DFT results

PBEsol gives B2 IrAl (Pm-3m) a cell parameter a of 2.989 Å, a density ρ of 13.63 g cm⁻³, an average distance from each atom to its closest neighbor of 2.589 Å and an average bond length from Ir to its 8 closest atoms of 2.589 Å. In experiments on it, a = 2.988 Å (B2, Ir-rich, nominal 49 at.% Al, ingot alloy, XRD) and the density is 13.709 g/cm³ (X-ray). PBEsol gives TiPdSi (P4/nmm, No. 129) a cell parameter a of 3.369 Å, a unit-cell parameter c of 8.030 Å, a density ρ of 6.644 g cm⁻³ and an average distance from each atom to its closest neighbor of 2.569 Å. PBEsol predicts that Li (Im-3m) (at 2 GPa) has a cell parameter a of 3.299 Å, a density ρ of 0.642 g cm⁻³, an average distance from each atom to its closest neighbor of 2.857 Å, a shortest Li–neighbor distance in the first coordination shell of 2.857 Å, a distance from lithium to the furthest atom in its first coordination sphere of 2.857 Å and a (V − V0)/V0 of -11.29 %. Experimentally, Li (bcc, Im-3m) at ambient pressure has a = 3.5 Å (298 K) and a density of 0.53 g/cm³ (298 K). PBEsol predicts that Co2ZrSi2 (I4/mmm) has a cell parameter a of 3.705 Å, a unit-cell parameter c of 9.584 Å, a density ρ of 6.698 g cm⁻³ and an average distance from each atom to its closest neighbor of 2.350 Å. PBEsol gives InAs (under 1.5 GPa pressure) a cell parameter a of 6.037 Å, a density ρ of 5.727 g cm⁻³, an average distance from each atom to its closest neighbor of 2.614 Å, a shortest As–neighbor distance in the first coordination shell of 2.614 Å, a distance from arsenic to the furthest atom in its first coordination sphere of 2.614 Å and a (V − V0)/V0 of -2.485 %. Experiment gives InAs (F-43m) a = 6.06 Å (unstrained). Experiment gives InAs (F-43m) at ambient pressure a density of 5.67 g/cm³. PBEsol predicts that AlBNP (P3m1, No. 156) (under 8 GPa pressure) has a cell parameter a of 3.114 Å, a unit-cell parameter c of 5.235 Å, a density ρ of 3.126 g cm⁻³, an average distance from each atom to its closest neighbor of 1.746 Å, a shortest N–neighbor distance in the first coordination shell of 1.576 Å and a distance from nitrogen to the furthest atom in its first coordination sphere of 1.576 Å. PBEsol predicts that CaCN2 (R-3m, No. 166) ((0001) plane strained biaxially by +1.5%) has a cell parameter a of 3.711 Å, a unit-cell parameter c of 14.65 Å, a density ρ of 2.283 g cm⁻³, an average distance from each atom to its closest neighbor of 1.541 Å, a shortest C–neighbor distance in the first coordination shell of 1.235 Å and a distance from carbon to the furthest atom in its first coordination sphere of 1.235 Å. As measured, unstrained CaCN2 (R-3m) has a = 3.701, c = 14.714 Å (diffraction) and a density of 2.29 g/cm³ (given as specific gravity). PBEsol gives AgAl3 (I4/mmm) a cell parameter a of 4.031 Å, a unit-cell parameter c of 8.097 Å, a density ρ of 4.767 g cm⁻³ and an average distance from each atom to its closest neighbor of 2.850 Å. PBEsol gives breithauptite (NiSb) (P6_3/mmc, No. 194) (under 10 GPa pressure) a cell parameter a of 3.832 Å, a unit-cell parameter c of 4.956 Å, a density ρ of 9.509 g cm⁻³, an average distance from each atom to its closest neighbor of 2.507 Å, a shortest Sb–neighbor distance in the first coordination shell of 2.536 Å and a distance from antimony to the furthest atom in its first coordination sphere of 2.536 Å. In experiments on NiSb (NiAs type, P63/mmc) at ambient pressure, a = 3.91, c = 5.13 Å. In experiments on NiSb (hexagonal, P63/mmc) at ambient pressure, the density is 8.74 g/cm³ (298 K). PBEsol predicts that B1 ZnO has a cell parameter a of 4.274 Å, a density ρ of 6.922 g cm⁻³, an average distance from each atom to its closest neighbor of 2.137 Å and an average bond length from Zn to its 6 closest atoms of 2.137 Å. In the lab, ZnO (Fm-3m) shows a = 4.275 Å (rocksalt, powder, 298 K, quenched to 1 bar, X-ray diffraction) and a density of 6.91 g/cm³ (rock salt). PBEsol predicts that ordered Sc0.5Ga0.5N (R-3m, No. 166) has a cell parameter a of 3.105 Å, a unit-cell parameter c of 14.75 Å, a density ρ of 5.771 g cm⁻³, an average distance from each atom to its closest neighbor of 2.162 Å, a shortest N–neighbor distance in the first coordination shell of 2.149 Å and a distance from nitrogen to the furthest atom in its first coordination sphere of 2.199 Å. r2SCAN gives alpha-GeTe (R3m) (-1% biaxial strain in the (0001) plane) a cell parameter a of 4.145 Å, a unit-cell parameter c of 11.17 Å, a density ρ of 6.003 g cm⁻³, an average distance from each atom to its closest neighbor of 2.800 Å, a shortest Ge–neighbor distance in the first coordination shell of 2.800 Å and a distance from germanium to the furthest atom in its first coordination sphere of 3.297 Å. When unstrained GeTe (rhombohedral, R3m) is measured, a = 4.17, c = 10.71 Å. When unstrained GeTe (rhombohedral, low-temperature, R3m) is measured, the density is 6.2 g/cm³ (experimental density). PBEsol predicts that GaAlP2 (P3m1) (at 4 GPa) has a cell parameter a of 3.791 Å, a unit-cell parameter c of 6.248 Å, a density ρ of 3.388 g cm⁻³, an average distance from each atom to its closest neighbor of 2.326 Å, a shortest Ga–neighbor distance in the first coordination shell of 2.326 Å and a distance from gallium to the furthest atom in its first coordination sphere of 2.330 Å. PBEsol gives delta′-NbN (P6_3/mmc, No. 194) a cell parameter a of 2.959 Å, a unit-cell parameter c of 5.506 Å, a density ρ of 8.505 g cm⁻³, an average distance from each atom to its closest neighbor of 2.194 Å, a shortest Nb–neighbor distance in the first coordination shell of 2.194 Å and a distance from niobium to the furthest atom in its first coordination sphere of 2.194 Å. When NbN (P63/mmc) is measured, a = 2.97, c = 5.55 Å (δ'). When NbN (fcc, Fm-3m) is measured, the density is 8.47 g/cm³. PBEsol gives zircon-type ZrSiO4 (under 20 GPa pressure) a cell parameter a of 6.432 Å, a unit-cell parameter c of 5.873 Å, a density ρ of 5.011 g cm⁻³, an average distance from each atom to its closest neighbor of 1.678 Å, a shortest Si–neighbor distance in the first coordination shell of 1.603 Å and a distance from silicon to the furthest atom in its first coordination sphere of 1.603 Å. Measurements on ZrSiO4 (zircon, I41/amd) at ambient pressure find a = 6.604, c = 5.98 Å (natural, 1.2 wt% HfO2) and a density of 4.6 g/cm³ (298 K). PBEsol predicts that orthorhombic OsB2 ((010) plane strained biaxially by +2.4%) has a cell parameter a of 2.931 Å, a length of lattice vector b of 4.598 Å, a unit-cell parameter c of 4.160 Å, a density ρ of 12.55 g cm⁻³, an average distance from each atom to its closest neighbor of 1.933 Å and a shortest Os–neighbor distance in the first coordination shell of 2.196 Å. Measurements on OsB2 (orthorhombic, Pmmn) find a = 4.685, b = 2.873, c = 4.077 Å (powder XRD, on the paper's own axes). Measurements on unstrained OsB2 (orthorhombic, Pmmn) find a density of 12.83 g/cm³ (theoretical density from lattice). r2SCAN gives YGaN2 (P-4m2) (at 2.5 GPa) a cell parameter a of 3.454 Å, a unit-cell parameter c of 4.827 Å, a density ρ of 5.381 g cm⁻³, an average distance from each atom to its closest neighbor of 2.061 Å, a shortest Ga–neighbor distance in the first coordination shell of 2.009 Å and a distance from gallium to the furthest atom in its first coordination sphere of 2.009 Å. PBEsol gives B2 RuAl (Pm-3m) (-2.25% biaxial strain in the (111) plane) a cell parameter a of 2.948 Å, a density ρ of 8.310 g cm⁻³, an average distance from each atom to its closest neighbor of 2.530 Å, a shortest Al–neighbor distance in the first coordination shell of 2.530 Å, a distance from aluminum to the furthest atom in its first coordination sphere of 2.619 Å and a (111) out-of-plane strain of 1.639 %. Measurements on unstrained RuAl (Pm-3m) find a = 2.992 Å (quoted from Fleischer et al.). Measurements on unstrained RuAl (CsCl type (B2), Pm-3m) find a density of 7.87 g/cm³ (theoretical density). PBEsol gives B2AsSb (P-4m2, No. 115) a cell parameter a of 3.535 Å, a unit-cell parameter c of 5.021 Å, a density ρ of 5.777 g cm⁻³, an average distance from each atom to its closest neighbor of 2.140 Å, a shortest Sb–neighbor distance in the first coordination shell of 2.228 Å and a distance from antimony to the furthest atom in its first coordination sphere of 2.228 Å. PBEsol gives gamma TiAl (uniaxial strain ε = -2.4% along [110]) a cell parameter a of 2.776 Å, a unit-cell parameter c of 4.071 Å, a density ρ of 3.964 g cm⁻³, an average distance from each atom to its closest neighbor of 2.776 Å, a shortest Ti–neighbor distance in the first coordination shell of 2.776 Å and a distance from titanium to the furthest atom in its first coordination sphere of 2.850 Å. Experiment gives TiAl (tetragonal P4/mmm) a = 2.831, c = 4.067 Å (phase in multiphase Ta-doped Ti-Al alloy, XRD Rietveld refinement). Experiment gives unstrained TiAl (γ, P4/mmm) a density of 3.83 g/cm³. PBEsol gives rocksalt ZrC a cell parameter a of 4.669 Å, a density ρ of 6.736 g cm⁻³, an average distance from each atom to its closest neighbor of 2.335 Å and an average bond length from Zr to its 6 closest atoms of 2.335 Å. Measurements on it find a = 4.68 Å (fcc, pyrolytic deposit) and a density of 6730 kg/m³. PBEsol gives hcp Hf (P6_3/mmc, No. 194) ((0001) plane strained biaxially by +2%) a cell parameter a of 3.223 Å, a unit-cell parameter c of 4.931 Å, a density ρ of 13.36 g cm⁻³, an average distance from each atom to its closest neighbor of 3.089 Å, a shortest Hf–neighbor distance in the first coordination shell of 3.089 Å and a distance from hafnium to the furthest atom in its first coordination sphere of 3.223 Å. Experiment gives unstrained Hf (hexagonal, P63/mmc) a = 3.19 Å and a density of 13.31 g/cm³ (298 K). PBEsol gives GaAlAs2 (P3m1) (+2.4% uniaxial strain along [0001]) a cell parameter a of 3.994 Å, a unit-cell parameter c of 6.758 Å, a density ρ of 4.385 g cm⁻³, an average distance from each atom to its closest neighbor of 2.466 Å, a shortest As–neighbor distance in the first coordination shell of 2.462 Å and a distance from arsenic to the furthest atom in its first coordination sphere of 2.508 Å. PBEsol gives hexagonal Li3P (P63/mmc) (+1% biaxial strain in the (11-20) plane) (remark: doubtful) a cell parameter a of 4.227 Å, a unit-cell parameter c of 7.576 Å, an average distance from each atom to its closest neighbor of 2.470 Å, a shortest Li–neighbor distance in the first coordination shell of 2.428 Å and a distance from lithium to the furthest atom in its first coordination sphere of 2.764 Å. In the lab, unstrained Li3P (Na3As type, P63/mmc) shows a = 4.273, c = 7.594 Å.